DFT results

r2SCAN meta-GGA predicts that MgPt6Al8 (R-3, #148) has a magnetic moment of 0.00 μ_B/atom.
the study of adsorption in BEEF-vdW (on RPBE's structures) gives a (301)-oriented surface of RePt8 (I4/mmm, #139) a σ_BEEF-vdW(ΔE_ads(H)) of 0.07 eV, a σ_BEEF-vdW(ΔE_ads(S)) of 0.23 eV and a spread of the difference between the H* and S* binding energies across the BEEF-vdW ensemble of 0.22 eV.
r2SCAN meta-GGA predicts that η-Ti3N2 (R-3m, #166) (NSP calculation) has an average volume per atom of 11.2 Å³ per atom.
r2SCAN meta-GGA predicts that Zr3B4 (Immm, #71) has a formation energy of -0.87 eV/atom.
the study of doping limits (r2SCAN+rVV10, against HSE06's band edges) predicts that CuIn3Se5 (P1, #1) has an n-type doping limit below the conduction band minimum of -0.21 eV and a Fermi-level limit for hole doping, measured upward from the top of the valence band of 0.30 eV.
r2SCAN meta-GGA gives Co3Ga2Al2 (R-3m) a formation energy of -0.30 eV/atom.
r2SCAN meta-GGA predicts that Cu3TiO6 (C2/m, #12) has an average volume per atom of 10.2 Å³ per atom.
HSE06 hybrid DFT predicts that La2Mo2O9 (P1, #1) has a calculated band-gap energy of 4.15 eV.
r2SCAN meta-GGA predicts that trigonal BaSi2 (P-3m1, #164) has a magnetic moment of 0.00 μ_B/atom.
HSE06 hybrid DFT predicts that K2ZrO3 (Pnma, #62) has a formation energy of -2.54 eV/atom.
the RPA on formation and cohesion (on r2SCAN's orbitals) gives Ti4TaN4 (I4/m, #87) a cohesive energy in the random-phase approximation of 6.61 eV/atom.
r2SCAN meta-GGA gives Y2GeO5 (C2/c) a formation energy of -3.18 eV/atom.
r2SCAN meta-GGA predicts that a (001)-oriented surface of Ni4Si (Cmmm, #65) has a surface formation energy of 2.48 J m-2.
r2SCAN+rVV10 gives the (11-23) surface of Ta2Mo3Si (P63/mmc) a surface formation energy of 3.21 J m-2.
r2SCAN+U+rVV10 predicts that TmCrO3 (Pnma, #62) has a minimum interband spacing to the next-higher band over near-edge electron states of 0.00 eV, a smallest principal value of the conduction-band effective mass tensor of 1.26 m0, a maximum directional electron effective mass of 1.63 m0, a splitting between the spin-up and spin-down conduction band minima of 0.00 eV, a splitting between the lowest and next conduction bands at the conduction band minimum of 0.04 eV and a minimum energy spacing between the highest and second-highest valence bands near the band edge of 0.00 eV.
r2SCAN meta-GGA predicts that NiAs-type CoSb has an average volume per atom of 16.7 Å³ per atom. When it is measured, the volume is 17.03 Å³/atom (diffraction).
r2SCANh predicts that Y2FeCrO6 (P21/c, #14) has a site magnetic moment (max.) of 3.97 Bohr magnetons, a μ0M of 0.21 T and an E(lowest non-FM order) − E(FM) of -44 meV per magnetic atom.
BEEF-vdW predicts that CaPdZn (Pnma, #62) has a formation energy of -0.65 eV/atom.
r2SCAN meta-GGA gives a (131)-oriented surface of Co6Ge2Si (Amm2, #38) a surface formation energy of 1.57 J m-2.
r2SCAN+rVV10 predicts that the (001) surface of InTe2 (Cmcm) has a work function Φ of 4.42 eV.
RPBE gives the (100) surface of VRu4Si3 (P4/mmm) (remark: on the RuSi side of (100), next to Ru) an activation barrier Ea for H2(ads) dissociation calculated with the RPBE functional of 0.06 eV and an E_ads(dissociated H2, adjacent fragments, RPBE) of -0.15 eV.
r2SCAN meta-GGA gives a (010)-oriented surface of In5Sn (Cmmm, #65) a surface formation energy of 0.28 J m-2.
r2SCAN+rVV10 gives a (010)-oriented surface of Sc4Sb3Te (Cmmm, #65) a surface formation energy of 0.70 J m-2.
r2SCAN meta-GGA predicts that the (331) surface of PrEuRuH6 (F-43m) has a surface formation energy of 0.74 J m-2.
RPA, on RPBE's structures gives a (001)-oriented surface of Ni6Cd2CN (P4/mmm, #123) an adsorption energy of CO in the random phase approximation of -1.51 eV.
r2SCAN+rVV10 predicts that KBaPSe4 (Pnma) has a D_calc of 4.02 g/cm³, an energy above the convex hull of competing phases of -1 meV atom⁻¹ and an atomization energy per atom of 3.71 eV/atom.
HSE06 hybrid DFT predicts that Cs2PtAs2 (Cmcm, #63) has a calculated direct band gap of 1.87 eV, a calculated band gap including spin-orbit coupling of 1.55 eV, a D_calc of 5.81 g/cm³ and an energy above the convex hull of competing phases of -52 meV atom⁻¹.
DFT-LDA predicts that Mo5Cr4 (I4/mmm, #139) has a formation energy of 0.11 eV/atom.
r2SCAN meta-GGA gives a (210)-oriented surface of HfSn (P213, #198) a work function Φ of 4.23 eV.
HSE06 hybrid DFT predicts that KInO (C2/m, #12) has a calculated band-gap energy of 0.93 eV.
r2SCAN meta-GGA predicts that the (120) surface of Ti3MoRe2 (Cmmm) has a work function Φ of 3.81 eV.
r2SCAN meta-GGA gives a (101)-oriented surface of ZrPtGa (Pnma, #62) a work function Φ of 4.42 eV.